Computed values

Ti<sub>3</sub>MnFe<sub>2</sub> (P4/mmm, No. 123)
functional: PBEsol+DMFT
computed bandgap energy: 0.00 eV

HgAsP (R3m, No. 160)
functional: TM
remark: doubtful: so small a gap may close between the k-points
computed bandgap energy: 0.06 eV

MnFeZn<sub>4</sub> (Immm, No. 71), +1.12% shear strain between [100] and [001]
functional: DFT (PBEsol)
computed bandgap energy: 0.00 eV

Sc2H2FBr3 (P3m1), +2.25% shear strain between [11-20] and [0001]
functional: evGW@r2SCAN
computed bandgap energy: 5.79 eV

B-Ta<sub>2</sub>O<sub>5</sub> (C2/c, No. 15), -2% biaxial strain in the (100) plane
functional: GW (G0W0@HSE06)
computed bandgap energy: 4.96 eV
observed: unstrained Ta2O5 (phase not stated): band gap = 4.2 eV (300 K)

K<sub>2</sub>CaI<sub>4</sub> (I4/mmm, No. 139)
functional: HSE06 hybrid DFT
computed bandgap energy: 4.36 eV

YTaN<sub>2</sub>O (Fmmm, No. 69)
functional: HSE06 hybrid DFT
computed bandgap energy: 1.71 eV
observed: YTaN2O (alloy, Pnma): band gap = 2.1 eV (diffuse reflectance)

CaCoGe (P4/nmm), at 3 GPa
functional: HSE12s
computed bandgap energy: 0.00 eV

Pd<sub>3</sub>Al (Pm-3m, No. 221)
functional: r2SCAN-L
computed bandgap energy: 0.00 eV

Co3Ni (P-6m2)
functional: PBEsol+SOC
computed bandgap energy: 0.00 eV

Pb<sub>3</sub>SnS<sub>4</sub> (Cmmm, No. 65), on the lattice of Pb3SnSe4
functional: HSE06 hybrid DFT
computed bandgap energy: 0.79 eV

Mo<sub>16</sub>AgAu (C2/m, No. 12), -0.8% uniaxial strain along [100]
functional: HSE06 hybrid DFT
computed bandgap energy: 0.00 eV

Rh<sub>5</sub>CoAl<sub>6</sub> (Cmmm, No. 65)
functional: DFT (PBEsol)
computed bandgap energy: 0.00 eV

Sc2Co3Si (P63/mmc)
functional: optB88-vdW
computed bandgap energy: 0.00 eV

ZnSiO<sub>3</sub> (R32, No. 155)
functional: r2SCAN meta-GGA
computed bandgap energy: 4.02 eV

Lu<sub>3</sub>ZrRu<sub>4</sub> (C2/m, No. 12)
functional: HSE06 hybrid DFT
computed bandgap energy: 0.00 eV

Sc<sub>2</sub>PtCu<sub>2</sub> (I4/mmm, No. 139)
functional: r2SCAN meta-GGA
computed bandgap energy: 0.00 eV

In<sub>3</sub>AlAs<sub>4</sub> (Cm, No. 8), P1 order with 46% unlike pairs
functional: DFT (PBEsol)
computed bandgap energy: 0.19 eV

scheelite SrWO<sub>4</sub> (I4<sub>1</sub>/a, No. 88), +3% uniaxial strain along [110]
functional: HSE06 hybrid DFT
computed bandgap energy: 6.03 eV

TaMo<sub>2</sub>W<sub>3</sub>Al<sub>2</sub> (C2, No. 5), -1.5% biaxial strain in the (001) plane, other dimensions held
functional: rev-vdW-DF2
computed bandgap energy: 0.00 eV

GdAgO<sub>2</sub> (P6<sub>3</sub>/mmc, No. 194)
functional: DFT (PBEsol)
computed bandgap energy: 2.35 eV

TaPt<sub>2</sub>Se<sub>4</sub>STe (Cm, No. 8)
functional: BLYP
computed bandgap energy: 0.00 eV

BeAg2GeTe4 (Ama2)
functional: r2SCANh
computed bandgap energy: 0.42 eV

chalcopyrite CuInTe<sub>2</sub>
functional: PBEsol+D3(BJ)
computed bandgap energy: 0.00 eV
observed: band gap = 0.95 eV (chalcopyrite, 298 K)